First-principles data

According to WC, CuGePTe (space group R3m) has a ΔH_f of 0.1 eV/atom.
At the PET-OMAD-S (machine-learned potential) level, AgPdTi₆ (space group Pm3̄) shows a bulk modulus K of 126 GPa.
According to r2SCAN+rVV10, ZrGeS2Se2 (space group P-3m1) has a G_H of 23.26 GPa, a modulus of elasticity (Hill average) of 57.69 GPa and a Poisson's ratio ν_H in the Hill approximation of 0.240.
According to r²SCAN, CaNb₂Pt₂ (space group I4/mmm) has a lowest zone-center optical phonon frequency (negative if imaginary) of 72.97 cm⁻¹.
At the mBEEF level, CaK₂O₄Sn (space group P2/m) shows a calculated bandgap energy of 2.7 eV.
At the vdW-DF-cx level, Cd6MgTe7 (space group R3m) (remark: doubtful: it includes the strain energy of another functional's geometry) shows a ΔH_f of -0.4 eV/atom.
According to PET-OMAD-S (machine-learned potential), Al₇In₅Ru₄ (space group Cm) has a V/N of 19 Å³ per atom.
At the PBEsol level, Ge₂Pt (space group Fm3̄m) shows a ΔH_f of -0.4 eV/atom.
At the HSE06+BSE level, PbB2SnO6 (space group R-3) shows a lowest direct exciton binding energy of 0.647 eV, an E_X (lowest bright state) of 4.829 eV and a refractive index at 589 nm including excitonic effects of 2.076.
At the GW (G0W0 from r2SCAN) level, As₆Ga₇N (space group R3) shows a calculated minimum vertical band gap of 1.231 eV.
At the LDA level, Ge₂PdRu (space group P4/mmm) shows a V/N of 14 Å³ per atom.
At the PBEsol level, AgS₂Sc (space group R3̄m) shows a static dielectric constant κ of 13.
According to PET-MAD-S 1.6 (machine-learned potential), Ag2HPS4 (space group P1) has a G_H of 10.31 GPa, a modulus of elasticity (Hill average) of 27.05 GPa, a Poisson's ratio ν_H in the Hill approximation of 0.312, a longitudinal acoustic velocity (polycrystalline average) of 3.124 km/s, a polycrystalline shear wave velocity of 1.634 km/s and a θ_D from elastic constants of 199.8 K.
According to HSE06, H₆IrLiPb (space group F4̄3m) (remark: without LO-TO splitting) has a highest phonon wavenumber at q = 0 (without LO–TO splitting) of 2046 cm⁻¹.
According to evGW0@r2SCAN, CsLiMnTe₂ (space group I4̄m2) (remark: not the ground state) has a calculated bandgap energy of 3.0 eV.
According to PBE0+SOC, Ba₄HIN₂ (space group R3̄m) (remark: without LO-TO splitting) has a highest phonon wavenumber at q = 0 (without LO–TO splitting) of 716 cm⁻¹.
In the lab, B6C (Cmcm) shows a volume of 8.21 Å³/atom (diffraction). According to HSE06, B6C (space group R-3m) has a V/N of 8 Å³ per atom.
According to PET-OMAD-S (machine-learned potential), Al3P2As (space group Pmn21) (remark: without LO-TO splitting) has a highest phonon wavenumber at q = 0 (without LO–TO splitting) of 446 cm⁻¹.
At the PBEsol level, AgNaSe₄Y₂ (space group P2/m) (pressure: 1 GPa) (remark: without LO-TO splitting) shows a highest phonon wavenumber at q = 0 (without LO–TO splitting) of 220 cm⁻¹.
Experimentally, unstrained Co2MnSi (Fm-3m) has a volume of 11.09 Å³/atom (diffraction). At the r²SCAN level, Heusler Co₂MnSi (space group Fm3̄m) (+1% biaxial strain parallel to (001)) shows a V/N of 11 Å³ per atom.
According to HISS, AsCuGa₂SSe (space group C222₁) has a hole effective mass (harmonic mean over directions) of 0.304 m_0 and a ΔE_mix vs. I4̄m2 CuGa₂AsSe₂ and I4̄m2 CuGa₂AsS₂ of -0.041 meV/atom.
At the GW (G0W0 from HSE06) level, Cl₄CsF₂KMn (space group I4̄m2) shows a calculated bandgap energy of 4.3 eV.
According to PBEsol, CdO₅PbZr (space group P1̄) (remark: doubtful) has a hole effective mass (harmonic mean over directions) of 3.162 m_0.
At the PBEsol level, CoSi₂ (space group I4/mcm) (pressure: 6 GPa) shows a calculated bandgap energy of 0.0 eV.
According to r²SCAN, AlC₄Hf₂Nb (space group Pmmm) has an average DOS within approximately ±0.2 eV of the Fermi level of 0.123 states/eV per atom.
At the PBEsol level, Mg3CuNi2In3 (space group P-62m) shows a ΔH_f of -0.1 eV/atom.
According to r²SCAN, Al₃As₂P (space group Imm2) has a lowest zone-center optical phonon frequency (negative if imaginary) of 104.2 cm⁻¹, a direction-averaged optical dielectric constant of 7.913, an isotropic average of the lattice thermal conductivity tensor at 300 K of 55.30 W/m-K, a mean κ_lat of the monoisotopic crystal at T = 300 K of 55.30 W/m-K and a polarization-averaged long-wavelength refractive index of 2.813.
According to EAM (force field), AlMg₄Pd (space group I422) has a bulk modulus K of 59 GPa.
According to PET-OMAD-S (machine-learned potential), SSc (space group P6̄m2) has an elastic stiffness constant C44 of 70.59 GPa, a Poisson's ratio ν_H in the Hill approximation of 0.222, a longitudinal acoustic velocity (polycrystalline average) of 7.122 km/s, a polycrystalline shear wave velocity of 4.258 km/s and a θ_D from elastic constants of 541.5 K.
At the PBEsol level, MgP4 (space group P21/c) (remark: without LO-TO splitting) shows a highest phonon wavenumber at q = 0 (without LO–TO splitting) of 479 cm⁻¹.
According to r²SCAN, Cd₅Se₆Zn (space group C2) has a ΔH_f of -0.7 eV/atom.
According to LDA, AuCa₂Co₃ (space group R3̄m) (+1% biaxial strain parallel to (101̄0)) has an average DOS within approximately ±0.2 eV of the Fermi level of 0.884 states/eV per atom, a DOS spin polarization near E_F of -60.57 % and a maximum atom-resolved spin moment of 1.377 Bohr magnetons.